Calculated properties

Cd2S2TeZn (P3m1, #156) (under uniaxial strain of +1.5% in the [1-100] direction) was studied in DFT (r2SCAN), where its lattice constant a equals 4.224 Å, its unit cell dimension c equals 10.43 Å, its density equals 5.020 g cm⁻³, its average nearest-neighbor distance equals 2.532 Å, its shortest S–neighbor distance in the first coordination shell equals 2.486 Å and its distance from S to its farthest first-shell neighbor equals 2.567 Å.
BaCu2O3 (Cmmm, #65) was studied in DFT-PBEsol, where its lattice constant a equals 3.965 Å, its b-axis length equals 11.52 Å, its unit cell dimension c equals 3.848 Å, its density equals 5.904 g cm⁻³ and its average nearest-neighbor distance equals 2.022 Å.
O2RbSm (R-3m, #166) (under uniaxial strain of -1.5% in the [0001] direction) was studied in DFT-PBEsol, where its lattice constant a equals 3.567 Å, its unit cell dimension c equals 18.99 Å, its density equals 6.378 g cm⁻³, its average nearest-neighbor distance equals 2.486 Å, its shortest Sm–neighbor distance in the first coordination shell equals 2.349 Å and its distance from Sm to its farthest first-shell neighbor equals 2.349 Å. When unstrained O2RbSm (R-3m) is measured, a = 3.595, c = 19.55 Å (diffraction).
ErIrSi3 (I4mm, #107) (under uniaxial strain of +1.6% in the [001] direction) was studied in DFT-PBEsol, where its lattice constant a equals 4.111 Å, its unit cell dimension c equals 9.954 Å, its density equals 8.760 g cm⁻³, its average nearest-neighbor distance equals 2.474 Å, its shortest Ir–neighbor distance in the first coordination shell equals 2.331 Å and its distance from Ir to its farthest first-shell neighbor equals 2.348 Å.
Within DFT (r2SCAN), Au4Ca5Mg (P4/mmm, #123) (under uniaxial strain of +1.2% in the [001] direction) is found to have a lattice constant a of 3.635 Å, a unit cell dimension c of 19.02 Å, a density of 6.690 g cm⁻³, an average nearest-neighbor distance of 3.149 Å, a shortest Au–neighbor distance in the first coordination shell of 3.086 Å and a distance from Au to its farthest first-shell neighbor of 3.163 Å.
Within HSE06+D3, Br4C6O6Ru2 (C2/m, #12) is found to have a lattice constant a of 10.80 Å, a b-axis length of 7.495 Å, a unit cell dimension c of 9.443 Å, a density of 3.133 g cm⁻³, an average nearest-neighbor distance of 1.536 Å and a lattice parameter β (conventional cell) of 106.9 degrees.
Within hybrid DFT (HSE06), Lu2SSe2 (C2/m, #12) (Immm configuration) is found to have a lattice constant a of 6.806 Å, a b-axis length of 12.12 Å, a unit cell dimension c of 3.896 Å, a density of 6.808 g cm⁻³ and an average nearest-neighbor distance of 2.743 Å.
Within HSE06+D3, Hf2Pt2S3Se5 (P3m1, #156) (under uniaxial strain of -2% in the [1-100] direction) is found to have a lattice constant a of 3.609 Å, a unit cell dimension c of 23.51 Å, a density of 7.661 g cm⁻³, an average nearest-neighbor distance of 2.501 Å, a shortest S–neighbor distance in the first coordination shell of 2.396 Å and a distance from S to its farthest first-shell neighbor of 2.528 Å.
GaGe2Ni9 (P4/mmm, #123) was studied in DFT (r2SCAN), where its lattice constant a equals 3.536 Å, its unit cell dimension c equals 10.61 Å, its density equals 9.301 g cm⁻³ and its average nearest-neighbor distance equals 2.491 Å.
Within hybrid DFT (HSE06), ordered Al0.75Ga0.25O (C2, #5) (-1% (001) biaxial strain) is found to have a lattice constant a of 4.945 Å, a b-axis length of 8.208 Å, a unit cell dimension c of 5.005 Å, a density of 3.540 g cm⁻³, an average nearest-neighbor distance of 1.885 Å and a shortest Al–neighbor distance in the first coordination shell of 1.846 Å.
Within hybrid DFT (HSE06), R-Nb2O5 (-1.5% (100) biaxial strain) is found to have a lattice constant a of 12.99 Å, a b-axis length of 3.760 Å, a unit cell dimension c of 3.918 Å, a density of 4.614 g cm⁻³, an average nearest-neighbor distance of 1.842 Å and a shortest O–neighbor distance in the first coordination shell of 1.766 Å. As measured, unstrained Nb2O5 (phase not stated) has a density of 4.55 g/cm³.
Within DFT-PBEsol, Hf2CoIn (P4/mmm) (spins alternating (001) planes) is found to have a lattice constant a of 3.019 Å, a unit cell dimension c of 7.924 Å, a density of 12.21 g cm⁻³ and an average nearest-neighbor distance of 2.772 Å.
Within DFT (r2SCAN), Nb2O10TaV (Cm, #8) (under 4 GPa) is found to have a lattice constant a of 7.522 Å, a b-axis length of 7.426 Å, a unit cell dimension c of 6.886 Å, a density of 5.403 g cm⁻³, an average nearest-neighbor distance of 1.850 Å and a shortest Nb–neighbor distance in the first coordination shell of 1.874 Å.
ErRbS2 (R-3m, #166) (under 4 GPa) was studied in DFT-PBEsol, where its lattice constant a equals 3.901 Å, its unit cell dimension c equals 22.04 Å, its density equals 5.432 g cm⁻³, its average nearest-neighbor distance equals 2.798 Å, its shortest Er–neighbor distance in the first coordination shell equals 2.673 Å and its distance from Er to its farthest first-shell neighbor equals 2.673 Å. When ErRbS2 (R-3m) at ambient pressure is measured, a = 4.026, c = 22.802 Å.
Within r²SCAN+D3(BJ), Se10Sn3Ta2 (P-3m1, #164) is found to have a lattice constant a of 3.697 Å, a unit cell dimension c of 31.12 Å, a density of 6.798 g cm⁻³ and an average nearest-neighbor distance of 2.660 Å.
Within DFT (r2SCAN), Al4Ni2PtW (R3m, #160) is found to have a lattice constant a of 4.197 Å, a unit cell dimension c of 20.92 Å, a density of 9.434 g cm⁻³, an average nearest-neighbor distance of 2.517 Å, a shortest W–neighbor distance in the first coordination shell of 2.595 Å and a distance from W to its farthest first-shell neighbor of 3.035 Å.
Ge2Mo (P6_222, #180) (-1.5% (0001) biaxial strain) was studied in DFT (r2SCAN), where its lattice constant a equals 4.734 Å, its unit cell dimension c equals 6.831 Å, its density equals 9.065 g cm⁻³, its average nearest-neighbor distance equals 2.655 Å, its shortest Mo–neighbor distance in the first coordination shell equals 2.656 Å and its distance from Mo to its farthest first-shell neighbor equals 2.736 Å. As measured, unstrained Ge2Mo (β, MoSi2 type, I4/mmm) has a density of 8.91 g/cm³ (calculated from X-ray cell).
PS5W (C2/c, #15) was studied in DFT (r2SCAN), where its lattice constant a equals 7.577 Å, its b-axis length equals 10.29 Å, its unit cell dimension c equals 8.643 Å, its density equals 4.103 g cm⁻³, its average nearest-neighbor distance equals 2.138 Å and its lattice parameter β (conventional cell) equals 115.7 degrees.
GeMnSr (P4/nmm, #129) was studied in DFT-PBEsol, where its lattice constant a equals 3.975 Å, its unit cell dimension c equals 9.015 Å, its density equals 5.016 g cm⁻³ and its average nearest-neighbor distance equals 2.664 Å. Measurements on GeMnSr (P4/nmm) find a = 4.381 Å (powder, neutron diffraction at low temperature).
Within r²SCAN+rVV10, C4H12F4O2S2Pb2 (P-1, #2) (under 4.5 GPa) is found to have a lattice constant a of 5.303 Å, a b-axis length of 7.180 Å, a unit cell dimension c of 7.322 Å, a density of 4.353 g cm⁻³ and an average nearest-neighbor distance of 1.398 Å.
Al5NiRu4 (C2/m, #12) (under uniaxial strain of +1.5% in the [010] direction) was studied in DFT (r2SCAN), where its lattice constant a equals 12.52 Å, its b-axis length equals 4.251 Å, its unit cell dimension c equals 5.105 Å, its density equals 7.595 g cm⁻³, its average nearest-neighbor distance equals 2.529 Å and its shortest Al–neighbor distance in the first coordination shell equals 2.515 Å.
LuMn6Se8 (Fm-3m, #225) (under uniaxial strain of +2% in the [111] direction) was studied in DFT-PBEsol (remark: not the ground state), where its lattice constant a equals 11.91 Å, its density equals 4.473 g cm⁻³, its average nearest-neighbor distance equals 2.509 Å, its shortest Se–neighbor distance in the first coordination shell equals 2.469 Å, its distance from Se to its farthest first-shell neighbor equals 2.498 Å and its mean transverse strain ε_trans equals -0.809 %.
Within hybrid DFT (HSE06), LiAcFeH6 (P3m1) is found to have a lattice constant a of 4.785 Å, a unit cell dimension c of 4.472 Å, a density of 5.541 g cm⁻³, an average nearest-neighbor distance of 1.746 Å, a shortest Li–neighbor distance in the first coordination shell of 1.971 Å and a distance from Li to its farthest first-shell neighbor of 1.971 Å.
Within DFT (r2SCAN), Ag3Pd2Sn (C2, #5) (under 2.5 GPa) is found to have a lattice constant a of 8.663 Å, a b-axis length of 5.076 Å, a unit cell dimension c of 5.539 Å, a density of 10.83 g cm⁻³, an average nearest-neighbor distance of 2.788 Å and a shortest Pd–neighbor distance in the first coordination shell of 2.777 Å.
CdPb2SnTe4 (R-3m, #166) was studied in DFT (r2SCAN), where its lattice constant a equals 4.512 Å, its unit cell dimension c equals 44.15 Å, its density equals 7.397 g cm⁻³ and its average nearest-neighbor distance equals 3.160 Å.
Within DFT (r2SCAN), LaOTe (Cmce, #64) (+1.5% (001) biaxial strain) is found to have a lattice constant a of 14.33 Å, a b-axis length of 6.453 Å, a unit cell dimension c of 6.278 Å, a density of 6.466 g cm⁻³, an average nearest-neighbor distance of 2.561 Å and a shortest O–neighbor distance in the first coordination shell of 2.440 Å.
Within DFT (r2SCAN), Sc4Bi3Se (Cmmm) is found to have a lattice constant a of 8.344 Å, a b-axis length of 11.77 Å, a unit cell dimension c of 4.157 Å, a density of 7.204 g cm⁻³, an average nearest-neighbor distance of 2.909 Å and a shortest Sc–neighbor distance in the first coordination shell of 2.870 Å.
GeInP (P3m1, #156) (+0.75% (0001) biaxial strain) was studied in hybrid DFT (HSE06), where its lattice constant a equals 4.142 Å, its unit cell dimension c equals 10.12 Å, its density equals 4.822 g cm⁻³, its average nearest-neighbor distance equals 2.473 Å, its shortest In–neighbor distance in the first coordination shell equals 2.529 Å and its distance from In to its farthest first-shell neighbor equals 2.659 Å.
Ta5Ag3 (C2/m) (+0.8% biaxial strain in the (010) plane) was studied in DFT (r2SCAN), where its lattice constant a equals 10.24 Å, its b-axis length equals 4.670 Å, its unit cell dimension c equals 6.502 Å, its density equals 14.23 g cm⁻³, its average nearest-neighbor distance equals 2.709 Å and its shortest Ta–neighbor distance in the first coordination shell equals 2.656 Å.
BaCo6As2 (P4/mmm) (+1.6% biaxial strain in the (001) plane) was studied in DFT-PBEsol, where its lattice constant a equals 3.748 Å, its unit cell dimension c equals 9.587 Å, its density equals 7.901 g cm⁻³, its average nearest-neighbor distance equals 2.442 Å, its shortest As–neighbor distance in the first coordination shell equals 2.315 Å and its distance from As to its farthest first-shell neighbor equals 2.315 Å.
Nb2MnIr3 (Cmmm) (spins parallel) was studied in DFT-PBEsol, where its lattice constant a equals 3.872 Å, its b-axis length equals 11.81 Å, its unit cell dimension c equals 3.815 Å, its density equals 15.56 g cm⁻³ and its average nearest-neighbor distance equals 2.668 Å.
PbTi2SnO6 (Fm-3m) (at 4 GPa) was studied in hybrid DFT (HSE06), where its lattice constant a equals 7.777 Å, its density equals 7.309 g cm⁻³, its average nearest-neighbor distance equals 2.105 Å, its shortest O–neighbor distance in the first coordination shell equals 1.944 Å, its distance from O to its farthest first-shell neighbor equals 1.944 Å and its volumetric change equals -1.935 %.